CdBr2 in R-3m, #166, on the lattice of CdCl2 by DFT (LDA) => calculated smallest valence-to-conduction band gap at the same k-point 2.725 eV; vs expt.: unstrained CdBr2 (R-3m): optical gap 4.96 eV (lowest exciton absorption band)
forsterite (Mg2SiO4) in Pnma, at 4.5 GPa by DFT-PBE => calculated smallest valence-to-conduction band gap at the same k-point 4.995 eV; vs expt.: Mg2SiO4 (forsterite, Pnma) at ambient pressure: band gap 8.8 eV
HCl in I4mm, #107, at 2 GPa by DFT (LDA) => calculated smallest valence-to-conduction band gap at the same k-point 4.818 eV
Zn7Se2Te5 in R3m, #160, -2.4% biaxial strain in the (0001) plane by r2SCAN0 => calculated smallest valence-to-conduction band gap at the same k-point 2.360 eV
ordered Sc0.75In0.25N in Pm-3m, #221 by DFT (r2SCAN) => calculated smallest valence-to-conduction band gap at the same k-point 1.112 eV
Tl2BiSbTe4 in C2/m, #12 by hybrid DFT (HSE06) => calculated smallest valence-to-conduction band gap at the same k-point 0.393 eV
1T-HfS2 in P-3m1, #164, +3% biaxial strain in the (0001) plane by optB88-vdW => calculated smallest valence-to-conduction band gap at the same k-point 1.741 eV
Pb3HfTi2O9 in Cmmm by DFT (r2SCAN) => calculated smallest valence-to-conduction band gap at the same k-point 2.514 eV
WO3 in Cmcm, #63, +1.6% biaxial strain in the (010) plane by HSE06@PBE => calculated smallest valence-to-conduction band gap at the same k-point 2.883 eV; vs expt.: unstrained WO3 (P21/c): smallest direct gap 3.5 eV (direct optical gap, photoelectrochemical)
InAlB2N4 in Pm, #6 by HSE06@PBE => calculated smallest valence-to-conduction band gap at the same k-point 2.169 eV
In2TeSe, sheet, -2% uniaxial strain in its plane, at right angles to a shortest lattice vector by DFT-PBEsol => calculated smallest valence-to-conduction band gap at the same k-point 1.035 eV
NaCl-type RbH, +0.75% biaxial strain in the (001) plane by HSE06@PBE => calculated smallest valence-to-conduction band gap at the same k-point 3.825 eV; vs expt.: unstrained RbH (Fm-3m): band gap 4.91 eV (powder, optical transmission)